Calculated properties

With r2SCAN+SOC, we obtain for the copper hafnium phosphide Cu2HfP2 (P-3m1, No. 164) (remark: doubtful: it includes the strain energy of another functional's geometry) a formation enthalpy of -0.71 eV/atom.
With GGA-PBEsol, we obtain for PtCu3 intermetallic (P63/mmc, No. 194) a formation enthalpy of -0.11 eV/atom. As measured, PtCu3 (Pm-3m) has a formation enthalpy of -43.19 kJ/mol (powder, direct synthesis calorimetry).
With r²SCAN, we obtain for PdCo2Ge2 (P4/mbm) a formation enthalpy of -0.09 eV/atom.
With r²SCAN, we obtain for the rubidium strontium bismuth oxide RbSr2BiO5 (Immm, No. 71) a formation enthalpy of -2.11 eV/atom.
Calculations on Ir5CuAl4 intermetallic (P4/mmm, No. 123) with r2SCAN+rVV10 (remark: doubtful: it includes the strain energy of another functional's geometry) yield a formation enthalpy of -0.80 eV/atom.
With PET-OMAD-S (machine-learned potential), we obtain for Hf3Rh2CuGaAl2 (Amm2) a formation enthalpy of -0.70 eV/atom.
Calculations on Ca2AuAsO6 (C2/m, No. 12) with MACE-MPA-0 (machine-learned potential) yield a formation enthalpy of -1.87 eV/atom.
Calculations on Y2NBi (P4/nmm, No. 129) with r2SCAN+rVV10 yield a formation enthalpy of -1.56 eV/atom.
With GGA-PBEsol, we obtain for PbGe3Si14C2 (Pm) a formation enthalpy of 0.29 eV/atom.
With MACE-MPA-0 (machine-learned potential), we obtain for W2Au10ZnPd3 intermetallic (Amm2, No. 38) a formation enthalpy of 0.15 eV/atom.
With GGA-PBEsol, we obtain for the zirconium palladium antimonide ZrPd2Sb (P63/mmc, No. 194) a formation enthalpy of -0.72 eV/atom.
Calculations on the tantalum aluminum carbide Ta3Al2C (P4132, No. 213) with mBEEF yield a formation enthalpy of -0.47 eV/atom.
With r²SCAN, we obtain for Ag5In2Sn2 intermetallic (P-1, No. 2) (remark: doubtful: it includes the strain energy of another functional's geometry) a formation enthalpy of 0.07 eV/atom.
Calculations on the barium iridium germanide BaIrGe (P213, No. 198) with PET-MAD-S 1.6 (machine-learned potential) yield a formation enthalpy of -0.75 eV/atom.
Calculations on Rh3Cu3Ni2 (Amm2) with SevenNet-l3i5 (machine-learned potential) yield a formation enthalpy of 0.07 eV/atom.
With HSE, we obtain for BaAu2AgGa intermetallic (I-4m2, No. 119) (remark: doubtful: it includes the strain energy of another functional's geometry) a formation enthalpy of -0.44 eV/atom.
With HSE, we obtain for the lanthanum rhodium germanide LaRhGe (C2/m, No. 12) (remark: doubtful: it includes the strain energy of another functional's geometry) a formation enthalpy of -1.03 eV/atom.
Calculations on AgZnCdTlS4 (I-4, No. 82) with WC yield a formation enthalpy of -0.42 eV/atom.
With GGA-PBEsol, we obtain for the sodium calcium tantalum nitride NaCa3Ta4N8 (R-3m, No. 166) a formation enthalpy of -1.32 eV/atom.
With optB86b-vdW, we obtain for Ti3Ir2NiGaSi2 (Amm2, No. 38) (remark: doubtful: it includes the strain energy of another functional's geometry) a formation enthalpy of -0.79 eV/atom.
With HSE, we obtain for Co8Au (I4/mmm) (remark: doubtful: it includes the strain energy of another functional's geometry) a formation enthalpy of -0.01 eV/atom.
With HSE, we obtain for AlB2-type BaGa2 (P6/mmm) (remark: doubtful: it includes the strain energy of another functional's geometry) a formation enthalpy of -0.52 eV/atom.
Calculations on Ba3Y2O6 (I4/mmm) with DFT-LDA (remark: doubtful: it includes the strain energy of another functional's geometry) yield a formation enthalpy of -3.42 eV/atom.
With r2SCAN+SOC, we obtain for Pd6Au5Al intermetallic (Immm, No. 71) (remark: doubtful: it includes the strain energy of another functional's geometry) a formation enthalpy of -0.30 eV/atom.